DFT results

* AuNaBr2 (space group No. 166): GW (G0W0 from PBE) calculated minimum direct band gap 2.173 eV
* Ba2PbTi3O9 (space group P-3m1): LDA+U calculated minimum direct band gap 2.506 eV
* ZnSnS2 (space group P-6m2): HSE06@PBE calculated minimum direct band gap 1.342 eV
* KBiHf2O6 (space group Pmm2): RPBE calculated minimum direct band gap 3.331 eV
* ordered WS1.5Te0.5 (space group No. 156), -3.6% uniaxial strain along [1-100]: DFT-HSE06 calculated minimum direct band gap 1.744 eV
* tetragonal perovskite TiBaO3, +0.8% uniaxial strain along [001]: GW (G0W0 from PBE) calculated minimum direct band gap 3.947 eV; vs experiment: unstrained TiBaO3 (tetragonal, P4mm): smallest direct gap = 3.05 eV (single crystal, 298 K, from k^2 extrapolation, optical absorption edge)
* GaCuSTe (space group No. 24): HSEsol calculated minimum direct band gap 1.095 eV
* half-Heusler PtHfGe: DFT-PBEsol calculated minimum direct band gap 1.276 eV
* ScSbSe2Te, sheet, +2% biaxial strain in its plane: DFT-PBE calculated minimum direct band gap 1.249 eV
* CdZnTe2 (space group P3m1): DFT-PBEsol calculated minimum direct band gap 0.711 eV
* Mg2SnSiO6 (space group R3), +3% uniaxial strain along [0001]: HSE06@PBE calculated minimum direct band gap 5.332 eV
* Sn2PbBaO6 (space group No. 38), -0.8% biaxial strain in the (001) plane: HSE06@PBE calculated minimum direct band gap 3.037 eV
* Cd2SnZnO4 (space group Amm2), at 6 GPa: PBE+D3(BJ) (remark: doubtful: the gap is so narrow that the bands may be crossed or inverted) calculated minimum direct band gap 1.627 eV
* AlN (space group No. 216): GW (G0W0 from PBE) calculated minimum direct band gap 5.423 eV; vs experiment: AlN (F-43m): smallest direct gap = 5.93 eV (film, spectroscopic ellipsometry)
* GeSiN2O (space group No. 8), -1.5% uniaxial strain along [100], other dimensions held: HSE06@PBE calculated minimum direct band gap 5.005 eV
* GeTiO3, sheet: r2SCAN+rVV10 calculated minimum direct band gap 2.317 eV
* ZrHfGe2O8 (space group No. 82), -1.5% biaxial strain in the (001) plane: DFT-PBE calculated minimum direct band gap 4.210 eV
* ordered W0.25Mo0.75S2 (space group No. 25), on the lattice of WMo3Se8: DFT (LDA) calculated minimum direct band gap 1.040 eV
* monoclinic TaBiBa2O6: HSE06@PBE calculated minimum direct band gap 3.742 eV; vs experiment: TaBiBa2O6 (R-3): band gap = 3.2 eV (film, 40 nm, optical absorption)
* SnSr3Se (space group No. 156): HSE06@PBE calculated minimum direct band gap 1.042 eV
* Fe2CdO4 (space group No. 141), +2% biaxial strain in the (001) plane: DFT-HSE06 (remark: doubtful: the step to a band edge, which was taken from another method's bands, may not hold here) calculated minimum direct band gap 2.809 eV; vs experiment: Fe2CdO4 (alloy, Fd-3m): smallest direct gap = 2.1 eV (film, 130 nm, optical absorption)
* HgCdSSe (space group No. 25): r2SCANh calculated minimum direct band gap 0.847 eV
* CdZn2O3 (space group I-4m2), +0.75% biaxial strain in the (001) plane: HSE06@PBE calculated minimum direct band gap 1.742 eV
* InBN2 (space group No. 115): PBE+D3(BJ) calculated minimum direct band gap 0.773 eV